With r2SCAN, we obtain for Sr3MgSi2O8 (tristrontium magnesium disilicate) (space group C2/c) an average volume per atom of 13 Å³/atom. When Sr3MgSi2O8 (P21/c) is measured, the volume is 12.78 Å³/atom (diffraction).

With r2SCAN+rVV10, we obtain for Ta3Pd2 (space group R-3m) an average volume per atom of 17 Å³/atom.

Calculations on YMoN2 (space group C2/m) with r2SCAN yield an average volume per atom of 12 Å³/atom.

With r2SCAN, we obtain for Mn4Ta2O9 (space group P-3c1) an average volume per atom of 12 Å³/atom.

Calculations on CuHgInTe3 (space group Cm) with r2SCAN yield an average volume per atom of 32 Å³/atom.

With vdW-DF-cx, we obtain for HfSb2 (hafnium diantimonide) (space group P4/nmm) an average volume per atom of 24 Å³/atom. Measurements on HfSb2 (Pnnm) find a volume of 24.00 Å³/atom (diffraction).

With r2SCAN, we obtain for C14 ScFe2 (space group P63/mmc) an average volume per atom of 15 Å³/atom. In experiments on ScFe2 (Fd-3m), the volume is 14.53 Å³/atom (diffraction).

With r2SCAN, we obtain for CuZnGa4 (space group I4/mcm) an average volume per atom of 16 Å³/atom.

With r2SCAN, we obtain for Ba5GeBr5 (space group C2/m) an average volume per atom of 41 Å³/atom.

Calculations on Ba2Ni5Si4 (space group C2/m) with r2SCAN yield an average volume per atom of 18 Å³/atom.

With r2SCAN, we obtain for CuIn2AsS2 (space group I-4m2) an average volume per atom of 24 Å³/atom.

Calculations on Mg2V3O8 (space group C2/m) with r2SCAN+U yield an average volume per atom of 10 Å³/atom.